DFT results

According to r2SCAN, a two-dimensional crystal of AlCl3 (in-plane εxx = εyy = +2%) has a frequency of the lowest Γ-point optical mode (negative values denote imaginary frequencies) of 107.4 cm^-1. At the vdW-DF-C09 level, HfZr2Nb2O10 (R-3m, No. 166) (+2% biaxial strain in (0001), no Poisson relaxation) (remark: doubtful) shows a density of states N(E) averaged over approximately EF ± 0.4 eV of 0.525 states/eV per atom. According to rev-vdW-DF2, NbW2Mo3S6Se6 (P-62m, No. 189) (+1.5% axial strain in the [0001] direction) has a unit cell dimension a of 5.651 angstrom, a c of 12.72 angstrom, a theoretical density of 6.677 g/cm3, an average nearest-neighbour interatomic distance of 2.482 angstrom, a minimum first-shell distance around W of 2.425 angstrom and a largest W–ligand distance in the first coordination shell of 2.425 angstrom. At the PBE level, LiScCu2O4 (P4/mmm, No. 123) shows a theoretical density of 4.789 g/cm3, an average nearest-neighbour interatomic distance of 2.027 angstrom, a unit cell dimension a of 3.770 angstrom, a c of 5.926 angstrom and an average distance from the Cu site to its 4 nearest neighbors of 1.903 angstrom. At the PBE level, Nb3Al5 (Pmmm, No. 47) shows a formation energy from the elements of -0.3 eV per atom. At the WC level, Pt6GaPb (P4/mmm) (+1.5% biaxial strain in the (100) plane) shows a calculated energy band gap of 0.0 eV. According to PBEsol, TiNi2Au (Fm-3m, No. 225) has a volume per atom of 13 Å³/atom. According to rSCAN, SrAl2ZrO6 (P4/mmm) (remark: doubtful: it includes the strain energy of another functional's geometry) has a formation energy from the elements of -3.3 eV per atom. According to PBE, Pb2HfSnO6 (P4/mmm, No. 123) (under 10 GPa pressure) has a change in cell volume of -5.434 %. At the HSE06 level, HgGeSe2 (Pmn21, No. 31) shows a calculated Eg (direct) of 1.089 eV. According to PBEsol, GeSi2N4 (Pm, No. 6) (+3% axial strain in the [010] direction) has an applied uniaxial stress (σ > 0 for tension) of 12.44 GPa. According to MACE-MPA-0 (machine-learned potential), MoCo2 (Fd-3m, No. 227) (+1.5% [001] uniaxial strain, lateral dimensions fixed) has an E_strain of 2.567 meV atom⁻¹ and an applied uniaxial stress (σ > 0 for tension) of 4.510 GPa. At the rSCAN level, Pt (Fm-3m) (at 5 GPa) shows a volume per atom of 15 Å³/atom. As measured, Pt (Fm-3m) at ambient pressure has a volume of 15.08 Å³/atom (diffraction). According to PBE, H4MnO2Cl2 (C2/m, No. 12) has a net spin moment of 0.6 μB/atom. According to r2SCAN, BiMnSe3 (C2/m) has a net spin moment of 0.0 μB/atom. According to GW (G₀W₀@PBE), ZnO (F-43m) (+5.4% shear strain between [001] and [110]) has a calculated Eg (direct) of 1.722 eV. In the lab, unstrained ZnO (zinc blende, F-43m) shows a band gap of 3.27 eV. At the PBEsol level, Hf2CGe (Imm2, No. 44) shows a volume per atom of 15 Å³/atom. According to PET-OMat-S (machine-learned potential), HfTa4N5 (I4/mmm) (at 3 GPa) has a volume per atom of 11 Å³/atom. According to PBE, SiO2 (Ima2) (+3% shear strain between [001] and [100]) has an E_strain of 1.014 meV atom⁻¹ and a shear component of the stress tensor of 0.563 GPa. According to PET-OMAD-S (machine-learned potential), CaInAs (P-62m, No. 189) has a volume per atom of 25 Å³/atom. At the PBE level, HfZr3Ti2N6 (Amm2, No. 38) shows a density of states N(E) averaged over approximately EF ± 0.4 eV of 0.375 states/eV per atom. At the optB88-vdW level, La2YAlO6 (P-6m2) (remark: doubtful) shows a me* of 0.77 mₑ. At the r2SCAN level, WC (P63mc, No. 186) (-2% (0001) biaxial strain) shows an εzz (z normal to the (0001) plane) of 2.071 %. At the revTPSS level, Ba2RuSnO6 (P4/mmm, No. 123) (-1% axial strain in the [100] direction) shows a net spin moment of 0.2 μB/atom.